Computed values

Compound, Space group, System, experimental value, Theory, Remark, Result
L12 Pt3In, Pm-3m, -, -, GGA-PBE, -, bulk modulus 198 GPa
D022 Al₃Ti, -, at p = 3 GPa, -, EAM (force field), doubtful: it relaxed to a cell whose proportions differ from the given one's by over 8%, lowest optical phonon at the zone centre (negative if imaginary) 233.8 cm⁻¹
O₁₅Sr₅V₄, No. 164, -, -, PBE+U, -, volume 12.3 Å³ per atom
rock-salt ScN, Fm-3m, -, Debye temperature = 721 K, WC, -, Poisson's ratio (Hill average) 0.190; longitudinal speed of sound in a polycrystal 9.977 km/s; transverse speed of sound in a polycrystal 6.170 km/s; elastic Debye temperature 906.2 K
Mn₃Pt, No. 221, -, -, GGA-PBE, not the ground state, density of states within about 0.2 eV of the Fermi level 1.212 states/eV per atom; mean Fermi velocity 3.579 10⁵ m/s; spin polarisation near the Fermi level 15.66 %; shear modulus (Hill average) 174.1 GPa; Young's modulus (Hill average) 423.7 GPa; elastic constant C11 415.7 GPa
Mo4As3P, C2, +1% biaxial strain in the (100) plane, -, PET-OMat-S (machine-learned potential), -, "energy relative to the unstrained cell 3.506 meV/atom; mean in-plane stress, positive in tension 3.485 GPa"
CaO₆Sn₂Sr, No. 123, -, -, rigid-ion Morse (force field), -, shear modulus (Hill average) 92.53 GPa; Young's modulus (Hill average) 232.0 GPa; elastic constant C11 299.8 GPa; elastic constant C12 86.67 GPa; elastic constant C13 84.94 GPa; elastic constant C33 300.5 GPa
CaSi₂Zr, No. 38, -, -, GGA-PBEsol, -, volume 19.5 Å³ per atom
O₆Pb₂TiZr, No. 87, "biaxial ε_∥ = +3%, (001) plane", -, GGA-PBEsol, doubtful, mean electron effective mass 0.79 electron masses
Br₃Ce₃Ga, No. 221, -, -, GGA-PBE, -, formation energy -1.24 eV per atom
Fe₆GdTl₆, No. 71, -, -, PBE+U, -, lattice constant a 5.465 Å; lattice constant b 9.387 Å; lattice constant c 9.512 Å
ordered ZnS₀.₆₂₅Se₀.₃₇₅, No. 156, -, -, GLLB-SC, -, theoretical smallest direct gap 2.598 eV
FePt2Co, P4/mmm, -, -, revTPSS, -, density of states within about 0.2 eV of the Fermi level 0.532 states/eV per atom; mean Fermi velocity 4.825 10⁵ m/s; spin polarisation near the Fermi level -27.49 %; largest spin moment on one atom 3.056 μB
C₃GeSi₃Sn, No. 8, "ε_[100] = +2%, uniaxial", -, GGA-PBEsol, -, volume 14.0 Å³ per atom
alpha-N₂SZr₂, -, "biaxial ε_∥ = -2.4%, (112̄0) plane", -, GGA-PBEsol, -, strain normal to the (11-20) plane 2.212 %
Ba4BiAsSb2O12, I4/mmm, -1% uniaxial strain along [001], -, PET-MAD-S 1.6 (machine-learned potential), -, "energy relative to the unstrained cell 0.723 meV/atom; uniaxial stress, positive in tension -1.628 GPa"
ordered Sn₀.₂₅Si₀.₂₅Ge₀.₅, No. 186, "biaxial ε_∥ = -1.6%, (0001) plane", -, MACE-MPA-0 (machine-learned potential), -, volume 25.0 Å³ per atom
ordered ZnS₀.₅Se₀.₅, No. 115, "biaxial ε_∥ = -2.4%, (001) plane", -, PW91+SOC, -, theoretical smallest direct gap 1.543 eV
CaC2-type BaO₂, -, "ε_[110] = -1.5%, uniaxial", -, GGA-PBEsol, -, "hole mass (harmonic mean over directions) 3.038 m_e; energy relative to the unstrained cell 1.886 meV/atom; uniaxial stress, positive in tension -2.324 GPa"
AgB₂NaSe₄, No. 97, -, -, PBE+D3(BJ), -, mean electron effective mass 0.16 electron masses
Heusler Ag₂InLi, -, -, -, optB88-vdW, -, elastic constant C44 34.70 GPa; Poisson's ratio (Hill average) 0.384
hcp Mg, P63/mmc, -, -, r²SCAN, -, "resistivity times mean free path, ρλ (along c) 9.662 10⁻¹⁶ Ω m²"
TiRuIrAl, P4mm, +3.6% biaxial strain in the (110) plane, -, GGA-PBE, -, volume 14.9 Å³ per atom
Ti3Al, P63/mmc, -0.5% uniaxial strain along [0001], "unstrained Ti3Al (P63/mmc): volume = 16.72 Å³/atom (300 K, diffraction)", GGA-PBEsol, -, volume 16.1 Å³ per atom
BiGeSbTe₄, -, ultrathin sheet, -, GGA-PBE, -, hole mass (harmonic mean over directions) 0.436 m_e
AlIn₂N₄Sc, No. 10, "biaxial ε_∥ = +1%, (001) plane", -, GGA-PBE, -, volume 11.7 Å³ per atom
Ge₂LaNi₂, No. 139, -, -, PET-OMat-S (machine-learned potential), -, volume 17.5 Å³ per atom
Al6N5P, P-6m2, -, -, PBE+D3(BJ), -, volume 16.4 Å³ per atom
Bi₂Cu₄Na, No. 166, -, -, MACE-MPA-0 (machine-learned potential), doubtful: it relaxed to a cell whose proportions differ from the given one's by over 8%, formation energy 0.00 eV per atom
ordered Hg₀.₅Zn₀.₅S, No. 156, "ε_[0001] = +0.8%, uniaxial", -, PW91, -, lowest optical phonon at the zone centre (negative if imaginary) 33.21 cm⁻¹
O₅TiW, No. 107, -, -, GGA-PBE, -, theoretical band gap 0.69 eV
GeHf₂O₆, No. 21, -, -, GGA-PBEsol, -, formation energy -2.64 eV per atom